Nb4Au (Fmmm) by PET-OMat-S (machine-learned potential) => highest zone-centre vibration of the computed cell 227.7 cm⁻¹
AgInS₂ (C2/m, no. 12) by GGA-PBEsol (remark: doubtful: it relaxed to a cell whose proportions differ from the given one's by over 8%) => mean electronic relative permittivity 7.206, long-wavelength refractive index (mean over directions) 2.684; vs experiment: AgInS2 (chalcopyrite, I-42d): refractive index 2.5
ZrIn₂Ga (P4/mmm, no. 123) by BEEF-vdW => density of states within about 0.2 eV of the Fermi level 0.405 states/eV per atom, mean Fermi velocity 6.408 10⁵ m/s
TaPd₂Al (P4/mmm, no. 123) by MS0 => volume 15 Å³ per atom
Rb2NaZnF6 (Fm-3m) by MS-PBEl (remark: doubtful: the average over energy may be far from the value at the Fermi level itself, and can even change the other way) => density of states within about 0.2 eV of the Fermi level 0.863 states/eV per atom
tetragonal LaVO4 (I41/amd) by r²SCAN => formation energy -3.3 eV per atom
Cd₄ZnSe₂Te₃ (R3m, no. 160), using the Hg₄ZnSe₂Te₃ cell parameters by r²SCAN => calculated band gap 0.6 eV
K₂Li₄LaAcAs₄ (C2/m, no. 12), biaxially strained by +1% in the (001) plane, cell otherwise fixed by r²SCAN (remark: without LO-TO splitting) => highest zone-center phonon 379 cm⁻¹
Zr₂Pt₂GaP (I-42d, no. 122) by GGA-PBEsol => hole mass (harmonic mean over directions) 0.686 m_e, shear modulus (Hill average) 55.94 GPa, Young's modulus (Hill average) 150.0 GPa, elastic constant C11 214.3 GPa, elastic constant C12 127.5 GPa
AuAg3 (I4/mmm) by EAM (force field) => volume 17 Å³ per atom
In₂Ga₂TeS₅ (Cm, no. 8) by r2SCAN+D3(BJ) => density 4.534 g/cm³, mean distance to the nearest neighbour 2.361 Å, lattice constant a 19.91 Å, lattice constant b 3.885 Å, lattice constant c 6.223 Å, β of the conventional cell 90.76 °
BaBe2P2 (P-3m1) by r²SCAN => density 3.825 g/cm³, mean distance to the nearest neighbour 2.414 Å, lattice constant a 3.866 Å, lattice constant c 7.287 Å, mean distance from the Ba site to its 6 nearest neighbours 3.157 Å
In₂Ga₂PSb₃ (Cm, no. 8), at a pressure of 3 GPa by B1WC => calculated smallest direct gap 0.909 eV
antiperovskite Ca3SnO (Pm-3m), -0.75% biaxial strain in the (111) plane by r²SCAN (remark: without LO-TO splitting) => highest zone-center phonon 305 cm⁻¹
Cu₂Si (P4/nmm, no. 129) by PET-OMat-S (machine-learned potential) => bulk modulus 124 GPa
Al₅N₂P₃ (Imm2, no. 44) by GGA-PBEsol => elastic Debye temperature 627.4 K
K₃Au₃P₂ (R-3m, no. 166) by GGA-PBEsol (remark: doubtful) => hole mass (harmonic mean over directions) 0.462 m_e
LiAuTe (P63mc) by PET-MAD-S 1.6 (machine-learned potential) => lowest optical phonon at the zone centre (negative if imaginary) 27.47 cm⁻¹
SnI3 (C2/m) by r2SCAN+D3(BJ) (remark: without LO-TO splitting) => highest zone-center phonon 212 cm⁻¹
LaAu₂Cd₂ (Fmmm, no. 69) by r²SCAN => lattice constant a 5.972 Å, lattice constant b 5.979 Å, lattice constant c 13.14 Å, density 10.72 g/cm³, mean distance to the nearest neighbour 2.893 Å, mean distance from Cd to its 8 nearest neighbours 2.920 Å
ZnHfN2 (I41/amd) by r²SCAN => formation energy -1.2 eV per atom
AlPN₂ (P-4m2, no. 115) by DFT-LDA => density of states within about 0.2 eV of the Fermi level 0.234 states/eV per atom
In₃GaAl₂P₆ (P3m1, no. 156) by GGA-PBEsol (remark: doubtful) => static dielectric constant 12
PbZnSe2 (R3m) by r2SCAN+rVV10 (remark: without LO-TO splitting) => highest zone-center phonon 211 cm⁻¹
Mg₂LaGdSc₄Pt₄ (C2/m, no. 12) by MACE-MPA-0 (machine-learned potential) => formation energy -0.9 eV per atom
Ba2SrCaO4 (P2/m), +3.6% shear strain between [100] and [010] by HSE06+BSE => refractive index at 589 nm with excitons 2.095
PbTa₂O₆ (P4/mmm, no. 123), uniaxial [001] strain of +2.25%, laterally clamped by HLE16 => mean electronic relative permittivity 5.942, long-wavelength refractive index (mean over directions) 2.438, birefringence (extraordinary less ordinary index) -0.043
NiAs-type IrSn, biaxially strained by +1.5% in the (11-20) plane by r²SCAN => volume 20 Å³ per atom; vs experiment: unstrained IrSn (P63/mmc): volume 19.05 Å³/atom (diffraction)
LaRh₂B₂N (I4/mmm, no. 139) by HSE (remark: doubtful: it includes the strain energy of another functional's geometry) => formation energy -1.1 eV per atom
Si₃CO₈ (C2, no. 5) by r²SCAN => bulk modulus 64 GPa
YNi3Zn2 (P6/mmm) by HSE => lowest optical phonon at the zone centre (negative if imaginary) -59.81 cm⁻¹
LaScSe2 (R3m) by GGA-PBEsol => phonon-limited resistivity at 300 K 33 μΩ cm